Simulation summary

Formula  Symmetry  System  Method  Remark  Result  experimental value
Ba₄Bi₂S  I4/mmm, tetragonal  at a pressure of 4.5 GPa  PBEsol  doubtful: the gap is so narrow that the bands may be inverted  hole eff. mass (directional harmonic avg.) 0.408 mₑ  -
S (sulfur)  R-3m, rhombohedral  -  r2SCAN+D3(BJ)  -  electronic density of states near the Fermi level (within about 0.2 eV) 1.040 states/eV per atom; average v_F 3.580 10⁵ m/s  -
Nb₂VNi  Ama2, orthorhombic  ε_[010] = +1.6%, uniaxial  PBEsol  -  average volume per atom 15 A^3/atom  -
epsilon1-copper germanide  Pmmn, orthorhombic  -  BEEF-vdW  -  589 nm reflectivity 56.12 %; real part of the complex refractive index at 589 nm 3.221; optical constant k at λ = 589 nm 3.397; real part of the complex refractive index at 193 nm 1.361; optical constant k at λ = 193 nm 2.084  -
GaB₃N₂P₂  -  isolated sheet, -1% in-plane uniaxial strain perpendicular to the shortest lattice vector  LDA  -  CBM depth below vacuum 3.9 eV  -
C₃H₉ClSn  P2₁/m, monoclinic  at a pressure of 4 GPa  PET-MAD-S 1.6+D3(BJ) (machine-learned potential)  -  average volume per atom 9 A^3/atom  -
CaPdCuGa₂  I-4m2, tetragonal  at a pressure of 2.5 GPa  mTASK  -  calculated band-gap energy 0.0 eV  -
ZnSe (zinc selenide)  P6₃/mmc, hexagonal  -  PBEsol  -  average volume per atom 18 A^3/atom  ZnSe (F-43m): volume 22.55 Å³/atom (diffraction)
U₃O₈ (triuranium octoxide)  Cmmm, orthorhombic  -  PBEsol+SOC  doubtful  electronic density of states near the Fermi level (within about 0.4 eV) 0.937 states/eV per atom; maximum local spin moment 0.421 μB; largest absolute orbital contribution to an atom's magnetic moment 0.614 μB  -
wolframite-type nickel tungstate  -  -  HSE06  -  strong-absorption onset (α = 10 μm⁻¹) 4.515 eV; 589 nm reflectivity 16.41 %; real part of the complex refractive index at 589 nm 2.362; optical constant k at λ = 589 nm 0.000; real part of the complex refractive index at 193 nm 2.311; optical constant k at λ = 193 nm 1.365  -
Li₂MnCl₄  I-42m, tetragonal  -  PBEsol  -  elastic stiffness coefficient c44 8.53 GPa; maximum local spin moment 4.332 μB; magnetocrystalline anisotropy energy E_MCA (positive favors an easy axis) -0.003 meV/atom; magnetocrystalline anisotropy energy density (positive for an easy axis) -0.018 MJ/m³; orbital contribution to the magnetic moment of the most magnetic element 0.003 μB; Poisson's ratio ν_H in the Hill approximation 0.319  -
YLuAl₂O₆  P4/mmm, tetragonal  -  OFR2  -  hole eff. mass (directional harmonic avg.) 0.736 mₑ  -
In4Co  Ibam  -  PBEsol+DMFT  -  highest long-lived on-site d-electron moment in the paramagnetic (PM) phase 0.155 μB; maximum equal-time d-shell moment 1.377 μB; quasi-particle mass in units of the bare band mass 1.218  -
Ti3MoRu3Co  P4mm  -  r2SCAN  -  average volume per atom 14 A^3/atom  -
ZnHg₂S₃  Cc, monoclinic  -  SevenNet-0 (machine-learned potential)  -  VRH shear modulus G 17.27 GPa; Young's modulus E in the Hill approximation 46.74 GPa; Poisson's ratio ν_H in the Hill approximation 0.353; longitudinal sound speed in the polycrystalline material 3.470 km/s; v_t (polycrystal) 1.653 km/s; Debye temperature Θ_D from the average sound velocity 190.2 K  -
MnRu2Ga  R-3m  +0.75% biaxial strain in the (10-10) plane  r2SCAN  -  electronic density of states near the Fermi level (within about 0.4 eV) 0.548 states/eV per atom; maximum local spin moment 3.117 μB; strain-induced change in total energy 2.148 meV/atom; average in-plane normal stress (+ tensile, − compressive) 3.354 GPa  -